Calculations on TaWCSi (R3m, rhombohedral) ((0001) biaxial strain, ε = -1%) with DFT-LDA yield a density of states within about 0.2 eV of the Fermi energy of 0.730 states/eV per atom and a Fermi-surface average of vF of 4.155 10⁵ m/s.
Measurements on InTe (Fm-3m) find a volume of 29.22 Å³/atom (diffraction). With r²SCAN+D3(BJ), we obtain for InTe (R3m) an average volume per atom of 36.0 A^3/atom.
Calculations on Ba2TiSnO6 (Amm2, orthorhombic) (+0.8% [100] uniaxial strain) with DFT (PBEsol) yield an average volume per atom of 13.5 A^3/atom.
With DFT-LDA, we obtain for TiTaRu2 (Fm-3m, cubic) a Fermi-surface average of vF of 3.640 10⁵ m/s.
Calculations on a nanosheet of HfSSe (+0.8% equibiaxial in-plane strain) with DFT (PBE) yield an ionization potential (IP) of 5.93 eV.
Calculations on Ga5YN6 (Cm, monoclinic) with vdW-DF-C09 yield an average volume per atom of 12.6 A^3/atom.
As measured, Na3As (P63/mmc) has a volume of 25.17 Å³/atom (diffraction). Calculations on Na3As (P63/mmc, hexagonal) with r2SCAN meta-GGA yield an average volume per atom of 24.5 A^3/atom.
With DFT (PBE), we obtain for ordered SrHf0.5Zr0.5O3 (P4/mmm, tetragonal) a calculated Eg of 3.45 eV.
Calculations on polar orthorhombic ZrO2 with DFT (PBEsol) (remark: doubtful) yield an effective mass of electrons of 1.92 m0.
With DFT (PBEsol), we obtain for rhombohedral KNbO3 (R3m) (-2% uniaxial strain along [0001]) a calculated minimum vertical band gap of 3.192 eV.
Calculations on AgNi2SbO4 (P4/nmm, tetragonal) with PBE+U yield a maximum local spin moment of 1.780 μB.
Calculations on ordered Cd0.5Zn2.5As2 (P-42m, tetragonal) with PET-OMat-S (machine-learned potential) yield an average volume per atom of 22.2 A^3/atom.
Calculations on LiBiSn2O6 (R3, rhombohedral) with DFT (PBEsol) yield a mass density of 7.228 g/cm3, a mean nearest-neighbor separation of 2.096 Å, a cell parameter a of 5.579 Å, a unit cell dimension c of 14.05 Å and an average nearest-neighbor distance at the 6-coordinate Sn site of 2.084 Å.
With DFT (PBE), we obtain for TiPdSi2 (Pmc21, orthorhombic) a cell parameter a of 3.749 Å, a b of 10.23 Å, a unit cell dimension c of 6.219 Å, a mass density of 5.859 g/cm3, a mean nearest-neighbor separation of 2.481 Å and a minimum distance from Si to its nearest neighbors of 2.407 Å.
Calculations on a nanosheet of MoTe2 with HSE06 hybrid DFT yield an ionization potential (IP) of 5.20 eV.
With vdW-DF, we obtain for RhIr3O8 (Cmmm) a heat of formation of -0.98 eV atom⁻¹.
With DFT (PBE), we obtain for FePt3Pd2 (Pmmm, orthorhombic) a heat of formation of -0.11 eV atom⁻¹.
Calculations on Ag3CuCo2Sn2 (Amm2, orthorhombic) with r2SCAN meta-GGA yield a magnetic moment of 0.41 μB per atom.
With r2SCAN meta-GGA, we obtain for AgGaSeTe (P4/mmm) an average volume per atom of 22.7 A^3/atom.
With DFT-LDA, we obtain for ordered W0.25Mo0.75S2 (Pmm2, orthorhombic) a calculated minimum vertical band gap of 1.523 eV.
Calculations on a sheet of FeCrO4 (+1.5% uniaxial strain in its plane, at right angles to a shortest lattice vector) with DFT (PBE) yield a density of states within about 0.2 eV of the Fermi energy of 1.028 states/eV per atom, a spin polarization around the Fermi energy of -20.00 %, a maximum local spin moment of 2.100 μB, an E(ε) − E(0) of 1.355 meV/atom and a uniaxial membrane stress (negative in compression) of 1.203 N/m.
Calculations on PdPt2Ni (Pmmm, orthorhombic) (-3.6% [010] uniaxial strain) with DFT-LDA (remark: doubtful) yield an E(ε) − E(0) of 6.671 meV/atom and an applied uniaxial stress (σ > 0 for tension) of -3.891 GPa.
With rev-vdW-DF2, we obtain for W2O3S3 (Cmm2, orthorhombic) (at 1 GPa) a maximum distance from O to its first-shell neighbors of 1.890 Å and a ΔV/V of -9.928 %.
Calculations on Y2GaN3 (I4/mmm, tetragonal) with DFT (PBEsol) yield a mass density of 6.132 g/cm3, a mean nearest-neighbor separation of 2.183 Å, a cell parameter a of 3.376 Å, a unit cell dimension c of 13.76 Å and an average nearest-neighbor distance at the 6-coordinate Ga site of 2.317 Å.
With r2SCAN meta-GGA, we obtain for Ti3SiO8 (C2/m, monoclinic) a hole conductivity effective mass (directional harmonic mean) of 2.116 m0.
With MACE-MPA-0 (machine-learned potential), we obtain for Ti3Co3SiGe2 (P-62c, hexagonal) a heat of formation of -0.67 eV atom⁻¹.
Calculations on Si5C3 (Pm, monoclinic) (+2% [100] uniaxial strain) with r2SCAN meta-GGA yield a calculated Eg of 0.00 eV.
With DFT (PBE), we obtain for Ba2Sb2O5 (P21/c) an average volume per atom of 18.5 A^3/atom.
With MACE-MPA-0 (machine-learned potential), we obtain for Al2NiCu (Fm-3m, cubic) (remark: without LO-TO splitting) a maximum zone-center phonon frequency (no LO-TO splitting) of 318 1/cm.
With MACE-MPA-0 (machine-learned potential), we obtain for Fe7Co4Ni3 (P4mm) a bulk modulus B of 186 GPa.
Calculations on a nanosheet of Fe2AsI (uniaxially strained in-plane by +0.5%, normal to a shortest lattice vector) with HSE06 hybrid DFT (remark: doubtful: this k-mesh is coarse for a metal) yield a work function of 5.35 eV.
Calculations on Ca3RuFeO6 (R-3c, rhombohedral) with PBE+U yield a heat of formation of -2.49 eV atom⁻¹.